First-principles data

PET-OMat-S (machine-learned potential) gives trigonal LaBa2S3 in P-3m1 an elastic stiffness c44 of 39.65 GPa, an isotropic Poisson ratio (VRH) of 0.266, a vL (polycrystal) of 4.407 km s⁻¹, a polycrystalline transverse sound velocity of 2.490 km s⁻¹ and a ΘD (elastic) of 264.6 K. DFT-PBEsol gives LaCoGa3 in I4mm (on the lattice of LaCoSi3) a ρ(300 K) of 50.2 μΩ-cm. DFT-PBEsol predicts that monoclinic BiMg4SbN6 in Cm (remark: doubtful) has a total (electronic + ionic) dielectric constant of 11.0. DD-r2SCANH gives monoclinic Zn2SrF6 in C2/m ((001)-plane biaxial strain: -1.2%) a calculated direct band gap of 11.06 eV. MACE-MPA-0 (machine-learned potential) gives hexagonal TiZrNSe in P-6m2 an atomic volume of 14.7 A^3/atom. rev-vdW-DF2 gives antiperovskite Ca3SnO in Pm-3m (+0.75% biaxial strain in the (111) plane) an atomic volume of 22.8 A^3/atom. In the lab, unstrained Ca3SnO (Pm-3m) shows a volume of 22.59 Å³/atom (diffraction). DD-RSH-CAM gives tetragonal ordered Ga0.75Al0.25N in I-42m ((001)-plane biaxial strain: -1.2%) a calculated bandgap energy of 4.16 eV. When Ga0.75Al0.25N (alloy) is measured, the optical gap is 4.2 eV (film, nanostructure, 10 K, approximate absorption edge, waveguide layer in GaN quantum dot heterostructure, photoluminescence excitation). DFT-r2SCAN gives tetragonal RuLaSi3 in I4mm a ρ_calc of 5.944 g/cm3, a mean NN distance of 2.521 Å, a lattice constant a of 4.260 Å, a unit-cell edge length c of 9.985 Å and a mean distance between the ruthenium site and the 5 closest atoms of 2.373 Å. As measured, RuLaSi3 (I4mm) has a = 4.263, c = 9.944 Å (BaNiSn3-type tetragonal, powder X-ray diffraction). DFT-PBEsol predicts that orthorhombic Zn4ScBa in Pmmm has a ΘD (elastic) of 252.0 K. DFT-PBEsol gives orthorhombic NiAsSe in Pmn21 a formation energy per atom of -0.34 eV/atom. DFT-PBEsol gives tetragonal MoNb5 in P4/mmm a N(E) within ~0.2 eV of EF of 1.147 states/eV per atom, a GH of 43.88 GPa, an E_VRH of 122.5 GPa, an elastic stiffness c11 of 305.4 GPa, an elastic stiffness c12 of 146.9 GPa and an elastic stiffness c13 of 143.2 GPa. PET-OMAD-S (machine-learned potential) gives tetragonal MgKCsSe2 in I-4m2 a formation energy per atom of -0.97 eV/atom.